Computed values

| Compound | Symmetry | Case | Theory | Calculated maximum gap around the Fermi energy [eV] | Calculated electronic gap between occupied and empty levels [eV] | measured |
|---|---|---|---|---|---|---|
| tetradymite (Bi2Te2S) | R-3m | As_{Bi}, 1 in 14 | HSE06+D3(BJ) | 0.580 | 0.580 | undoped Bi2Te2S (R-3m): band gap 0.22 eV (polycrystal, from the Seebeck coefficient against temperature) |
| Cd3Hg4STe6 | P1 | - | DFT-HSE06 | 0.546 | 0.546 | - |